{"compound": "Mo2S3Se", "space_group": "Imm2", "method": "r2SCAN+D3(BJ)", "volume per atom [Å^3/atom]": 19}
{"compound": "CdPb3TeSe3", "space_group": "Cm", "method": "MACE-MPA-0 (machine-learned potential)", "remark": "doubtful", "volume per atom [Å^3/atom]": 31}
{"compound": "TiNbRu2", "space_group": "Fm-3m", "method": "MACE-MPA-0 (machine-learned potential)", "volume per atom [Å^3/atom]": 15}
{"compound": "MgAu2Al", "space_group": "P6_3/mmc", "system": "under uniaxial strain of -3% in the [0001] direction", "method": "MACE-MPA-0 (machine-learned potential)", "volume per atom [Å^3/atom]": 18}
{"compound": "ZrPdNi2Si4", "space_group": "Pm", "method": "r2SCAN", "volume per atom [Å^3/atom]": 14}
{"compound": "Ni2GeSi", "space_group": "Pmm2", "method": "PBEsol", "volume per atom [Å^3/atom]": 12}
{"compound": "ordered Sn0.25Si0.25Ge0.5", "space_group": "P31m", "method": "PBEsol", "volume per atom [Å^3/atom]": 25}
{"compound": "ScAlSb2", "space_group": "P3m1", "method": "PET-OMat-S (machine-learned potential)", "volume per atom [Å^3/atom]": 33}
{"compound": "2H-WSe2", "system": "(0001)-plane biaxial strain: -2.4%", "experimental value": "unstrained WSe2 (P63/mmc): volume 20.26 Å³/atom (diffraction)", "method": "GFN1-xTB (tight binding)", "volume per atom [Å^3/atom]": 18}
{"compound": "high tridymite (SiO2)", "system": "under uniaxial strain of -1% in the [1-100] direction", "experimental value": "unstrained SiO2 (P63/mmc): volume 15.23 Å³/atom (diffraction)", "method": "Tersoff (force field)", "volume per atom [Å^3/atom]": 18}
{"compound": "Cd2ZnS3", "space_group": "I-4m2", "method": "PBEsol", "volume per atom [Å^3/atom]": 23}
{"compound": "Ga2NSb", "space_group": "P3m1", "method": "PBEsol", "volume per atom [Å^3/atom]": 18}